Calculated properties

Within HSE06+D3(BJ), NbS2F2 in P-1 (remark: without LO-TO splitting) is found to have a highest optical phonon frequency at Γ of 615 cm^-1.

L12 SnPt3 ((001) plane strained biaxially by -2%) was studied in PBEsol+SOC, where its calculated band gap E_g equals 0.0 eV.

ordered Sn0.25Ge1.75C in P3m1, #156 was studied in GFN1-xTB (tight binding), where its lowest q = 0 optical phonon frequency ν_opt (minus sign if imaginary) equals -34.50 cm^-1.

Cs5H3F2 in C2/m, #12 (+2.4% equibiaxial strain in (001), other strain components zero) was studied in GGA-PBEsol, where its E_strained − E_unstrained equals 3.510 meV per atom and its mean biaxial stress (tension positive) equals 0.773 GPa.

Within WC, Hf2SiO in P63/mmc is found to have a calculated band gap E_g of 0.0 eV.

fluorite-type In2Au (+1.5% strain applied along the [110] axis) was studied in GGA-PBEsol, where its atomic volume equals 23 A^3/atom. Experiment gives unstrained In2Au (Fm-3m) a volume of 22.91 Å³/atom (diffraction).

Within HSE, Mg2ZnCd3Se2Te4 in C2 is found to have a calculated band gap E_g of 1.9 eV.

Within r²SCAN, Sr2AgAs in Fm-3m (remark: doubtful: the gap is so narrow that the bands may be inverted) is found to have an average electron effective mass of 0.15 m₀.

Within HSE, hexagonal diamond elemental silicon ((10-10) plane strained biaxially by +3%) is found to have a calculated minimum direct band gap of 1.551 eV. Experiment gives unstrained Si (phase not stated) a smallest direct gap of 3.4 eV (4.2 K, at Γ point).

Within GGA-PBEsol, GeTl2Se2O8 in R-3m, #166 is found to have an average electron effective mass of 0.57 m₀.

Ta2S5 in C2/c was studied in r2SCAN+D3(BJ), where its atomic volume equals 21 A^3/atom.

Within rVV10, LiYCl4 in C2/m (+1% uniaxial strain along [010]) (remark: without LO-TO splitting) is found to have a highest optical phonon frequency at Γ of 300 cm^-1.